Calculated properties

DFT (PBEsol) predicts that Hg3CdSSe3 (Pm, monoclinic) has a K_0 of 53 GPa. DFT-LDA predicts that PdZrSrBaO6 (F-43m, cubic) has a highest Gamma-point phonon wavenumber of the calculated cell of 813.7 cm-1. DFT (PBEsol) predicts that ThHfSi2O8 (I-4m2, tetragonal) has a K_0 of 197 GPa. DFT (PBEsol) predicts that Ni5AuSn6 (R-3) has a density of states within about 0.4 eV of the Fermi energy of 0.478 states/eV per atom. DFT (PBEsol) predicts that AlAs (-1% biaxial strain parallel to (111)) has a low-frequency dielectric constant of 11.4. Experiment gives unstrained AlAs (zincblende, F-43m) a static permittivity of 10.06. rMS-RPBEl gives ZrSc4Ag (P4/mmm, tetragonal) (at the lattice parameters of MgSc4Zr) a density of states within about 0.2 eV of the Fermi energy of 1.437 states/eV per atom. mBEEF predicts that Sc2N (R-3m, rhombohedral) has a density of states within about 0.2 eV of the Fermi energy of 0.674 states/eV per atom and an average electron speed at the Fermi level of 2.892 10⁵ m/s. r2SCAN+D3(BJ) predicts that TiPt2Se6 (P-3m1) (at 8 GPa) has a lowest Γ-point phonon frequency excluding acoustic modes (imaginary reported as negative) of 45.66 cm-1. DFT-LDA predicts that stannite Cu2ZnGeSe4 (I-42m) (+1% biaxial strain in the (001) plane) has an energy difference ΔE with respect to the unstrained lattice of 1.004 meV/atom and a mean in-plane stress (negative in compression) of 0.812 GPa. r2SCAN meta-GGA predicts that CdAg4 (Immm, orthorhombic) has a formation energy from the elements of -0.03 eV atom⁻¹. DFT (PBEsol) gives Li2Ca3Sr (P4mm, tetragonal) (at the lattice parameters of SrCa3Zn2) a ρ_0λ along c of 16.93 10⁻¹⁶ Ω m². DFT (PBEsol) predicts that Sc2In2C (R-3m) has a density of states within about 0.2 eV of the Fermi energy of 0.579 states/eV per atom, a direction-averaged Drude plasma frequency of 4.415 eV, an in-plane Drude plasma frequency of 5.234 eV, a bare c-axis plasma frequency ω_p,c of 1.920 eV, a ρ × λ (directional average) of 14.99 10⁻¹⁶ Ω m² and an in-plane ρλ product of 11.34 10⁻¹⁶ Ω m². DFT (PBEsol) predicts that CuAg2SbTe4 (I-42m, tetragonal) has a volume per atom of 30.3 Å^3/atom. mBJ gives AlSc2N3 (I4/mmm, tetragonal) (under 4.5 GPa pressure) a computed minimum direct band gap of 1.333 eV. DFT (PBEsol) gives L12 Ni3Mn (Pm-3m, cubic) a total magnetic moment per atom of 1.13 μB per atom. Measurements on it find a saturation moment per atom of 1.02 μB (Cu3Au type (L1_2)). DFT (PBEsol) predicts that RaMg2S2O (Immm) has a computed E_g of 2.13 eV. r2SCAN meta-GGA predicts that GaAl4As4Bi (I-4m2, tetragonal) has a computed minimum direct band gap of 0.904 eV. r2SCAN meta-GGA gives Co5Ti (Amm2) (remark: doubtful) a density of states within about 0.4 eV of the Fermi energy of 0.991 states/eV per atom, a spin polarisation in the vicinity of the Fermi level of -57.93 %, a highest Gamma-point phonon wavenumber of the calculated cell of 284.3 cm-1 and a maximum local spin moment of 1.553 Bohr magnetons. DFT (PBEsol) predicts that B2NSb (R3m, rhombohedral) has a density of states within about 0.2 eV of the Fermi energy of 0.159 states/eV per atom. PBEsol+SOC predicts that Ag2Y3Ce (P4/mmm, tetragonal) (remark: doubtful: the average over energy may be far from the value at the Fermi level itself, and can even change the other way) has a density of states within about 0.4 eV of the Fermi energy of 1.748 states/eV per atom. DFT (PBEsol) predicts that CuHf2 (P4/mmm, tetragonal) has a volume per atom of 18.0 Å^3/atom. As measured, CuHf2 (I4/mmm) has a volume of 18.64 Å³/atom (diffraction). DFT (PBEsol) gives CdBeO2 (I-42d, tetragonal) (under 6 GPa pressure) (remark: without LO-TO splitting) a highest-frequency Γ mode without LO–TO splitting of 747 cm-1. DFT-LDA gives SnPb3MgS5 (R3m, rhombohedral) (-3.6% [0001] uniaxial strain, lateral dimensions fixed) an energy difference ΔE with respect to the unstrained lattice of 9.687 meV/atom and a σ (uniaxial, tension positive) of -3.824 GPa. HSE06 hybrid DFT predicts that GeC (Ama2) has a density of states within about 0.4 eV of the Fermi energy of 0.166 states/eV per atom and a highest Gamma-point phonon wavenumber of the calculated cell of 1428 cm-1.